Calculated properties

Q: What does PBEsol give for Ba3NF3 [P2_1/m]?
A: The frequency of the lowest Γ-point optical mode (negative values denote imaginary frequencies) is 38.07 cm⁻¹.

Task: estimate the SG4 result for the (010) face of Cs4PtO4 [C2/m] (6.6 Å film).
Answer: conduction band minimum below the vacuum level 1.34 eV

Q: What does HSE06 give for a neutral zirconium vacancy (V_Zr) (next to 1 Hf, 12 Zn and 3 Zr) in HfZr2NbZn8 [Cm] (36-atom cell)?
A: The mean density of states in a window of roughly ±0.4 eV centred on EF is 0.605 states/eV per atom.

Q: What does LDA give for a two-dimensional crystal of MoTe2 [P-6m2] (2 layers)?
A: The conduction band minimum below the vacuum level is 4.03 eV.
When MoTe2 (P63/mmc) is measured, the electron affinity is 4.14 eV (film, 5.6 nm, UPS valence edge combined with the Tauc gap).

Q: What does PBEsol give for the (100) surface of Ta4Mo3 [C2/m] (15.2 Å film)?
A: The vacuum work function is 4.18 eV.

Q: What does AM05 give for BaPt2In [R-3m] (remark: doubtful: it includes the strain energy of another functional's geometry)?
A: The heat of formation is -0.59 eV per atom.

Task: estimate the r²SCAN result for the (100) face of Z-phase TaCrN [P4/nmm] (12.0 Å film).
Answer: mean density of states in a window of roughly ±0.2 eV centred on EF 0.455 states/eV per atom

Task: estimate the BEEF-vdW result for Ga substituting for B in Ta3B2 [P4/mbm] (12.5% Ga) (remark: doubtful: the average over energy may be far from the value at the Fermi level itself, and can even change the other way).
Answer: mean density of states in a window of roughly ±0.4 eV centred on EF 0.309 states/eV per atom

Q: What does HSE06 give for the (100) surface of SrPt2CuGa [I-4m2] (8.3 Å film)?
A: The mean density of states in a window of roughly ±0.2 eV centred on EF is 0.352 states/eV per atom.

Task: estimate the HSE06 result for Te substituting for Se (site 3 of 7) in Cd5Zn2Se7 [R3m] (1 in 21).
Answer: calculated max. energy gap near EF 1.575 eV and calculated E_LUMO − E_HOMO 1.575 eV

Q: What does r2SCAN+SOC give for Na substituting for Zr (15-fold site) in Zr3AlC [Cmcm] (1 in 18) (remark: doubtful: it includes the strain energy of another functional's geometry)?
A: The energy of substitution is 3.19 eV.

Q: What does PBEsol give for Ca2NF [Fd-3m]?
A: The Hill shear modulus is 47.81 GPa, the Hill-averaged Young's modulus is 118.3 GPa, the elastic stiffness c11 is 124.3 GPa, the elastic stiffness c12 is 50.35 GPa and the elastic stiffness c44 is 56.77 GPa.

Q: What does HSEsol give for the (010) face of Pd8Ga2Ge [Immm] (10.5 Å film) (remark: doubtful: it includes the strain energy of another functional's geometry)?
A: The surface energy γ is 1.50 J m-2.

Q: What does PBEsol give for FeOsIn6 [Pmn2_1]?
A: The calculated electronic band gap is 0.19 eV.

Q: What does HSE06 give for the (100) surface of Na2CrO4 [I-42m] (5.5 Å film)?
A: The calculated electronic band gap is 4.72 eV.

Q: What does HSE06 give for substitutional thallium on the indium site (Tl_In) (site 2 of 3) in Hf6In5Sb [Cmmm] (1 in 15) (remark: doubtful: it includes the strain energy of another functional's geometry)?
A: The energy of substitution is 0.54 eV.

Task: estimate the PBEsol result for substitutional antimony on the zinc site (Sb_Zn) in BaZnP2O7 [P-1] (1 in 4).
Answer: energy of substitution 3.06 eV

Q: What does r²SCAN give for substitutional lutetium on the iridium site (Lu_Ir) in A15 Nb3Ir (6.25% Lu)?
A: The mean density of states in a window of roughly ±0.4 eV centred on EF is 0.682 states/eV per atom.

Q: What does MS0 give for ScIn3Al3N7 [Cm] (remark: doubtful: it includes the strain energy of another functional's geometry)?
A: The heat of formation is -0.82 eV per atom.

Task: estimate the PET-OMat-S (machine-learned potential) result for the (10-10) surface of V2Mo3Cr4 [P-3m1] (14.5 Å film).
Answer: surface energy γ 3.08 J m-2

Task: estimate the SevenNet-l3i5 (machine-learned potential) result for RuPt5Ag4Cu4 [P1].
Answer: isotropic aggregate VS 1.725 km/s and Debye temperature ΘD from the average sound velocity 234.4 K

Task: estimate the PBEsol+SOC result for Ba2UMnO6 [Fm-3m].
Answer: largest single-site spin moment (m_max) 4.066 μ_B and maximum on-site orbital magnetic moment (absolute value) 0.334 μ_B

Task: estimate the PET-MAD-S 1.6 (machine-learned potential) result for Mg6InBi5 [P-1].
Answer: Hill shear modulus 12.80 GPa, Hill-averaged Young's modulus 34.63 GPa, isotropic Poisson ratio (VRH) 0.352, aggregate compressional wave velocity VP 2.927 km/s, isotropic aggregate VS 1.398 km/s and Debye temperature ΘD from the average sound velocity 154.9 K

Task: estimate the PBEsol result for Co7Cu2Ag [Amm2].
Answer: heat of formation 0.17 eV per atom

Q: What does r2SCAN+SOC give for substitutional platinum on the rhodium site (Pt_Rh) (site 2 of 3) in La2Rh4AgAs3 [C222] (1 in 12)?
A: The mean density of states in a window of roughly ±0.4 eV centred on EF is 0.548 states/eV per atom.

Q: What does HSE06 give for a neutral gold vacancy (V_Au) in L21 ScAu2Al (32-atom cell, from the pure elements) (remark: doubtful: it includes the strain energy of another functional's geometry)?
A: The formation energy is 1.13 eV.

Task: estimate the PBEsol+SOC result for Re substituting for Ni in NiO [R-3m] (1 in 14) (remark: doubtful: the moment doesn't fit the electron count, so bands are partly filled on this k-mesh).
Answer: total magnetization of the cell 0.826 μ_B, largest single-site spin moment (m_max) 1.783 μ_B and maximum on-site orbital magnetic moment (absolute value) 0.124 μ_B

Task: estimate the PET-OMAD-S (machine-learned potential) result for a neutral aluminum vacancy (V_Al) in Y3CuAl3Ge2 [P31m] (27-atom cell, from the pure elements).
Answer: formation energy 1.19 eV

Task: estimate the PET-MAD-S 1.6 (machine-learned potential) result for neutral interstitial yttrium (Y_i) in YCuIn5 [P4/mmm] (28-atom cell, from the pure elements).
Answer: formation energy -1.02 eV

Q: What does r²SCAN give for neutral interstitial copper (Cu_i) in Cu2ZnI4 [P-42m] (28-atom cell)?
A: The total magnetization of the cell is 1 μ_B and the largest single-site spin moment (m_max) is 0.150 μ_B.

Q: What does HSE06 give for Cl substituting for Se (site 2 of 4) in Cd5Hg3S4Se4 [R3m] (1 in 12)?
A: The energy of substitution is 0.04 eV.

Q: What does N12 give for the (10-10) face of HfPd3Al2 [P-3m1] (3.8 Å film)?
A: The vacuum work function is 3.41 eV.